Within PET-OMat-S (machine-learned potential), Sc3Ru4Zn in R-3m, no. 166 is found to have a volume per atom of 15.8 A^3/atom.
In the lab, YN (Fm-3m) shows a volume of 14.50 Å³/atom (diffraction). rock-salt yttrium(III) nitride was studied in LDA, where its volume per atom equals 14.0 A^3/atom.
FeCo2Ni9 in P4/mmm (at 2 GPa) was studied in r²SCAN, where its volume per atom equals 10.6 A^3/atom.
Within BEEF-vdW, Sn3V3C4Ge2 in Pmm2, no. 25 is found to have a volume per atom of 17.7 A^3/atom.
BaSrAl2F10 in Imm2, no. 44 was studied in HSE06, where its volume per atom equals 15.5 A^3/atom.
Sr3MoO6 in C2/m, no. 12 ([010] axis strained uniaxially by -1.5%) was studied in GGA-PBEsol, where its volume per atom equals 14.5 A^3/atom.
Within r²SCAN, Mg4La4CdAg3In4 in P-43m is found to have a volume per atom of 25.2 A^3/atom.
Cs2AgCuTe2 in P-6m2 was studied in AM05, where its volume per atom equals 34.6 A^3/atom.
Ga4Al2PSb5 in P3m1, no. 156 was studied in PET-OMAD-S (machine-learned potential), where its volume per atom equals 27.1 A^3/atom.
Within GGA-PBEsol, MnNiTe2O8 in P-3m1 is found to have a volume per atom of 13.2 A^3/atom.
NiAgCu6 in Pmm2, no. 25 (-1% equibiaxial strain in (010)) was studied in EAM (force field), where its volume per atom equals 12.5 A^3/atom.
YIn2Ga2P5 in Immm, no. 71 was studied in r²SCAN, where its volume per atom equals 19.8 A^3/atom.
Pd4AuCuSn2 in Pmmm, no. 47 (-1.5% equibiaxial strain in (001)) was studied in GGA-PBEsol, where its volume per atom equals 15.7 A^3/atom.
Within GGA-PBEsol, Sr2Ir in C2/m, no. 12 is found to have a volume per atom of 30.5 A^3/atom.
Within HSE03, ZrTiV3Fe in R3m is found to have a volume per atom of 14.7 A^3/atom.
Measurements on Pd (Fm-3m) find a volume of 14.75 Å³/atom (diffraction). Within GGA-PBEsol, Pd in Fm-3m is found to have a volume per atom of 14.6 A^3/atom.
Cu2ZnY2S5 in Cm, no. 8 was studied in GGA-PBEsol, where its volume per atom equals 20.7 A^3/atom.
V5OsSi2 in P-4m2 was studied in GGA-PBEsol, where its volume per atom equals 12.6 A^3/atom.
Ti4VC2N3 in R3m, no. 160 was studied in AM05, where its volume per atom equals 9.3 A^3/atom.
Within r2SCAN+D3(BJ), ZrSeTe in C2/m, no. 12 is found to have a volume per atom of 28.5 A^3/atom.
Within MACE-MPA-0 (machine-learned potential), NiAs-type beryllium telluride in P63/mmc, no. 194 is found to have a volume per atom of 18.9 A^3/atom.
Within PET-OMat-S (machine-learned potential), Nb4W5Mo in P4/mmm (-2.4% uniaxial strain along [100]) is found to have a volume per atom of 16.7 A^3/atom.
As measured, Cd3AsCl3 (Pnma) has a volume of 26.93 Å³/atom (diffraction). Cd3AsCl3 in Pm, no. 6 was studied in r2SCAN+D4, where its volume per atom equals 29.7 A^3/atom.
When GeS (Pnma) is measured, the volume is 20.48 Å³/atom (diffraction). Within r2SCAN+rVV10, germanium(II) sulfide in Imm2, no. 44 (remark: doubtful: it relaxed to a cell whose proportions differ from the given one's by over 8%) is found to have a volume per atom of 23.6 A^3/atom.